Computed values

Calculations on Sr3ZnIrO6 [R-3c] with DFT-PBEsol yield a net magnetic moment μ of 0.09 μ_B/atom.

Calculations on MnPtNi₆ [Fm3̄m] with DFT-PBE yield a net magnetic moment μ of 0.94 μ_B/atom.

With DFT-PBEsol, we obtain for MnFe₅ [P2/m] (+1% biaxial strain in the (010) plane) a net magnetic moment μ of 1.89 μ_B/atom.

With DFT-PBEsol, we obtain for Co3LaB [Pm-3m] a net magnetic moment μ of 0.09 μ_B/atom.

Calculations on Pd₃Fe [I4/mmm] with vdW-DF yield a net magnetic moment μ of 1.00 μ_B/atom. When Pd3Fe (Cu3Au type, Pm-3m) is measured, the saturation moment per atom is 1 μB (approximate value).

With DFT (LDA), we obtain for stannite Cu₂FeSnS₄ (+3% uniaxial strain along [110]) a net magnetic moment μ of 0.44 μ_B/atom.

With rSCAN, we obtain for Ni₂PtPd [Pmmm] a net magnetic moment μ of 0.60 μ_B/atom.

Calculations on L21 TbAu₂In with DFT-PBE yield a net magnetic moment μ of 1.47 μ_B/atom.

With optB88-vdW, we obtain for ZrNbCrN₃ [Imm2] (on the lattice of TaNbCrN3) a net magnetic moment μ of 0.33 μ_B/atom.

Calculations on a 2D sheet of MnZnPCl with DFT-PBEsol (remark: not the ground state) yield a net magnetic moment μ of 1.24 μ_B/atom.

With PBE+U, we obtain for Na4CrF7 [F-43m] a net magnetic moment μ of 0.25 μ_B/atom.

With DFT-PBEsol, we obtain for ordered W₀.₅Mo₀.₅Co₃ [P6̄m2] (at 10 GPa) a net magnetic moment μ of 0.16 μ_B/atom.

With DFT-r2SCAN, we obtain for LaCrGe₃ [P6₃/mmc] a net magnetic moment μ of 0.37 μ_B/atom. As measured, LaCrGe3 (P63/mmc) has a saturation moment per atom of 0.25 μB (hexagonal).

Calculations on Li₂FeNi₃O₈ [R3̄m] (+2.25% biaxial strain in the (0001) plane, other dimensions held) with DFT (LDA) yield a net magnetic moment μ of 0.01 μ_B/atom.

With DFT-r2SCAN, we obtain for LiScVO₄ [Imma] a net magnetic moment μ of 0.00 μ_B/atom.

With rev-vdW-DF2, we obtain for Ni3GeO4 [Cm] (+2% uniaxial strain along [001], other dimensions held) a net magnetic moment μ of 0.56 μ_B/atom.